DFT results

compound	symmetry	case	functional	remark	result	observed
TiAg₂Al₃	Pm, no. 6	-	optPBE-vdW	-	volume per atom 17 Å^3/atom	-
Sr₂ScBiO₆	R3̄, no. 148	-	MACE-MPA-0+D3(BJ) (machine-learned potential)	-	softest optical mode frequency at q = 0 (negative if unstable) -44.46 cm-1	-
SnC₃Si₆	Cm, no. 8	-	LAK	doubtful: it includes the strain energy of another functional's geometry	formation energy 0.4 eV per atom	-
In₃Al₂As₄Sb	R3m, no. 160	-	PET-OMat-S (machine-learned potential)	-	bulk modulus 50 GPa	-
RbK₅P₂	P3m1, no. 156	-	HSE06	-	computed electronic band gap 0.7 eV	-
TaNiGa	F4̄3m, no. 216	(001) plane strained biaxially by +1%	GGA-PBEsol	-	total energy per atom referenced to zero strain 3.061 meV atom⁻¹; direction-averaged in-plane stress σip (positive for tension) 3.177 GPa	-
Zn4Pt2InAl	P-6m2	-	r²SCAN	-	ρ 9.971 g cm⁻³; nearest-neighbor distance averaged over all atoms 2.559 Å; a 4.381 Å; lattice parameter c 7.950 Å; average Zn-site bond length (11 nearest neighbors) 2.825 Å	-
RhSi₂	Fm3̄m, no. 225	-	WC	-	formation energy -0.5 eV per atom	-
SrGe2S3	P-3m1	-	optB88-vdW	without LO-TO splitting	highest-frequency Γ mode without LO–TO splitting 267 cm-1	-
Cu2IrAg	Pmmm	-	rSCAN	doubtful: it includes the strain energy of another functional's geometry	formation energy 0.2 eV per atom	-
VPd	P4/mmm, no. 123	-	PET-OMAD-S (machine-learned potential)	-	volume per atom 14 Å^3/atom	-
wurtzite gallium(III) arsenide	P6₃mc, no. 186	-	r²SCAN	-	volume per atom 23 Å^3/atom	GaAs (F-43m): volume = 22.59 Å³/atom (diffraction)